Computed values

At the DFT-HSE06 level, cubic La3Au3Sb4 in #220 shows a volume of 26.3 Å³/atom.
According to AMSET without the carriers' screening of phonons (r2SCAN's bands fitted to HSE06's, with spin-orbit coupling), tetragonal RbCaAs in #129 has a mobility of holes at 900 K by AMSET of 0.0 cm²/(V s), a peak power factor with holes at 900 K by AMSET of 1.6 μW/(cm K²), a Seebeck coefficient with 10¹⁹ holes per cm³ at 900 K by AMSET of 672 μV/K, a peak figure of merit with holes at 900 K for an assumed lattice of 0.14, a mobility of holes at 900 K by AMSET along the second-best axis of 0.0 cm²/(V s) and a rate at which polar phonons scatter holes in the pure crystal at 900 K of 1570.5 per ps.
At the DFT-HSE06 level, Cu2Nb8O21 in C2/m shows a calculated least direct gap of 2.14 eV and a calculated band gap with spin-orbit coupling of 2.10 eV. As measured, it has a band gap of 1.65 eV (powder, UV-vis diffuse reflectance).
According to r2SCAN with independent particles and G0W0's gap, at 589 nm, tetragonal ordered Mg0.75Hg0.25Te in #121 has a birefringence at 589 nm, if that lies below the direct gap of 0.020 and a refractive index at 589 nm, if that lies below the direct gap of 2.57.
According to DFT-r2SCAN, tetragonal Ti2MoPb in #123 has a density of 9.28 g/cm³, an energy above competing phases of -11 meV/atom, a cohesive energy of 4.61 eV/atom and a states at Fermi level of 0.61 per eV per atom.
According to r2SCAN+U, triclinic BaFe(SO4)2 in #2 (remark: the magnetic order is undecided) has a net magnetic moment of 0.00 μB/atom.
At the Boltzmann equation in r2SCAN+rVV10, with Te's mass set to 74.9 level, tetragonal CuGa3As2Te2 in #115 (temperature: 300, grain: 20, mass of: Te, mass: 74.9) shows a mean lattice thermal conductivity at 300 K by the Boltzmann equation in r2SCAN, with one element's mass changed of 15.36 W/(m K), a lattice thermal conductivity in its best direction at 300 K by the Boltzmann equation in r2SCAN, with one element's mass changed of 16.99 W/(m K), a lattice thermal conductivity in its worst direction at 300 K by the Boltzmann equation in r2SCAN, with one element's mass changed of 12.10 W/(m K), a ratio of the best direction's lattice thermal conductivity to the worst's at 300 K by the Boltzmann equation in r2SCAN, with one element's mass changed of 1.40, a mean lattice thermal conductivity with one isotope of each element at 300 K by the Boltzmann equation in r2SCAN, with one element's mass changed of 15.60 W/(m K) and a mean width of the phonons, as a share of their frequency, at 300 K by the Boltzmann equation in r2SCAN, with one element's mass changed of 1.04 %.
At the r2SCAN+U level, Ba3Fe2TeO9 in P63/mmc shows a largest atomic moment of 3.91 μB, a magnetisation of 0.00 T and a lead of parallel spins over the best other order of -23 meV per magnetic atom.
According to DFT-PBEsol, Sc6TeSe3 in P21/m has a density of 4.90 g/cm³, an energy above competing phases of 82 meV/atom and a states at Fermi level of 0.57 per eV per atom.
According to r2SCAN+U with independent particles and r2SCAN+U's gap, at long wavelengths, KGdCuO3 in C2/m has a long-wave birefringence by independent particles of 0.562 and a long-wave refractive index by independent particles of 2.23.
At the Boltzmann equation in r2SCAN+rVV10 level, rhombohedral InSbTe3 in #160 shows a share of the lattice thermal conductivity that is tunnelling between modes at 300 K by the Boltzmann equation in r2SCAN of 18.58 %, a mean width of the phonons, as a share of their frequency, in r2SCAN with dispersion forces at 300 K of 5.6 % and a mean lattice thermal conductivity at 300 K by the Boltzmann equation in r2SCAN of 0.76 W/(m K).
According to r2SCANh, orthorhombic Ca3GaAs3 in #62 has a net magnetic moment of 0.00 μB/atom.
At the DFT-r2SCAN level, orthorhombic V4W3Al in #47 shows a redness a* less yellowness b* of -4.3.
According to DFT-r2SCAN, orthorhombic Rb2Zn5As4 in #63 has a volume of 22.1 Å³/atom. In experiments on it, the volume is 22.12 Å³/atom (173 K, diffraction).
According to DFT-r2SCAN, rhombohedral PbLa3O6(11-20) in #148 has a surface energy of 0.84 J/m2.
According to DFT-r2SCAN, the (101) surface of Zn2SiTe4 in I-42m has a surface energy of 0.26 J/m2.
At the DFT-r2SCAN level, monoclinic Co3SnO6 in #10 shows a density of 6.35 g/cm³ and a cohesive energy of 4.78 eV/atom.
According to derived from AMSET without the carriers' screening of phonons (r2SCAN's bands fitted to HSE06's, with spin-orbit coupling), and from the phonons' Boltzmann equation (r2SCAN), rhombohedral La3BiS6 in #148 has a peak figure of merit with holes at 900 K for the lattice scaled from 300 K of 0.13.
According to DFT-PBEsol, monoclinic Co5Rh(111) in #8 has a surface energy of 2.55 J/m2.
According to DFT-r2SCAN, Ba4TiSn3O12 in P4/mmm has a formation energy of -2.69 eV/atom.
According to full matrix elements in PBEsol, on HSE06's bands, orthorhombic MgCd2S3 in #36 has a hole mobility from full matrix elements of 17 cm²/(V s).
At the r2SCAN0, of the electrons alone, at long wavelengths level, monoclinic Pb2O(SO4) in #12 shows a birefringence of 0.089 and a refractive index of 1.878. As measured, it has a refractive index of 1.99 (lanarkite, at 589 nm, single tabulated index).
At the r2SCAN+rVV10, with independent particles level, monoclinic InAs2Se6 in #15 shows a film's extinction coefficient k at 365 nm of 1.62 and a film's refractive index n at 365 nm of 2.67.
According to perturbation theory (r2SCAN), Ag2SiTe2Se in Cmc21 (temperature: 300, bands: hse06, carriers: holes, doping: 19) has an electronic permittivity, as AMSET was given it of 9.7.
At the DFT-r2SCAN level, h-YInO3 (remark: without LO-TO splitting) shows a highest zone-center phonon frequency of 640 cm-1. Experiment gives YInO3 (P63cm) a highest zone-centre phonon of 611 cm⁻¹ (powder, 295 K, Raman).
At the r2SCAN+rVV10 level, trigonal WTeS in #164 shows a bulk modulus of 46 GPa.
At the DFT-r2SCAN level, monoclinic Ba4Rh3C5 in #12 shows a density of 5.95 g/cm³, an energy above competing phases of -19 meV/atom, a cohesive energy of 5.41 eV/atom and a states at Fermi level of 0.37 per eV per atom.
According to DFT-HSE06, orthorhombic Nb2SbO6F in #74 has a complexity factor of the electrons in HSE06 of 0.9, an electron mass in HSE06, in the lightest direction of 0.50 mₑ, an electron mass in HSE06, in the heaviest direction of 0.83 mₑ, a least vertical distance from the electrons' band to the next, near its edge, in HSE06 of 0.45 eV, an assured complexity factor of the electrons in HSE06 of 0.9 and an assured density-of-states mass of the electrons in HSE06 of 0.63 mₑ.
According to r2SCAN+rVV10, chalcopyrite CdSnAs2 in #122 has a bulk modulus of 58 GPa.
According to r2SCANh, AlTa2O6 in Cmmm has an electronic permittivity of 5.72, a lowest optical vibration at Γ of 58 cm⁻¹ and a highest vibration at Γ, with the longitudinal shift of 924 cm⁻¹.
At the HSE06, on the structure from r2SCAN level, Na4Hf5O12 in P-3m1 shows an electronic permittivity in HSE06 of 3.33.
According to r2SCAN, quasi-harmonic to first order, orthorhombic Zr4AlC2 in #63 has a mean linear thermal expansion at 300 K by r2SCAN of 6.3 10⁻⁶/K, a mean linear thermal expansion from 300 to 1000 K by r2SCAN of 7.08 10⁻⁶/K, a mean Grüneisen parameter at 300 K by r2SCAN of 1.33 and a thermal pressure coefficient at 300 K by r2SCAN of 2.81 MPa/K.